Computed values

1. BaPoO3 (Imma): r2SCAN V/N 17.0 A^3/atom
2. CsRbKAuPb3Sn (Pmn21): r²SCAN+rVV10 V/N 39.0 A^3/atom
3. Ca3SiSe5 (R3m): r2SCAN V/N 28.6 A^3/atom
4. Ba2PF (R-3m): r2SCAN V/N 29.0 A^3/atom
5. Gd4O5 (C2/m): r2SCAN V/N 16.6 A^3/atom
6. Ga3Al2N5 (P3m1): r2SCAN V/N 11.0 A^3/atom
7. NaAgSn2F10·2H2O (P1): r2SCAN V/N 12.6 A^3/atom
8. Ta2O5(CO2) (I4/mcm): r²SCAN+rVV10 V/N 14.0 A^3/atom
9. LaGa2P3 (Amm2): r²SCAN+rVV10 V/N 22.4 A^3/atom
10. GeMoO4 (P2/c): r2SCAN V/N 10.9 A^3/atom
11. MgGeO3 (magnesium metagermanate) (P21/m): r2SCAN V/N 12.0 A^3/atom [measured: MgGeO3 (C2/c): volume = 10.88 Å³/atom (293 K, diffraction)]
12. ZnSiN2 (zinc silicon nitride) (I-42d): r2SCAN V/N 10.2 A^3/atom
13. Ga2O (gallium suboxide) (Pca21): r2SCAN V/N 16.2 A^3/atom
14. Tb2Pt3Cr3Te6 (P-3m1): r2SCAN V/N 24.4 A^3/atom
15. AsF3 (arsenic trifluoride) (P213), spin-unpolarized: r²SCAN+rVV10 V/N 17.8 A^3/atom
16. As9F (R3): r²SCAN+rVV10 V/N 30.1 A^3/atom
17. HfCrSn2 (Pbam), no spin: r2SCAN V/N 19.1 A^3/atom
18. MgGa2TiO6 (Pna21): r2SCAN V/N 10.5 A^3/atom
19. SrZnGa2S5 (P212121): r2SCAN V/N 22.5 A^3/atom
20. Ni3IrO5 (Pm): r²SCAN+U V/N 9.7 A^3/atom
21. Ni8MnAlO8(BO3)2 (Pm): HSE06 V/N 9.2 A^3/atom
22. Ca3La2N4 (C2/c): r2SCAN V/N 19.0 A^3/atom
23. KTeF5 (Pbcm): r²SCAN+rVV10 V/N 16.4 A^3/atom [measured: volume = 17.39 Å³/atom (diffraction)]
24. GeTcO3 (R-3): r2SCAN V/N 14.4 A^3/atom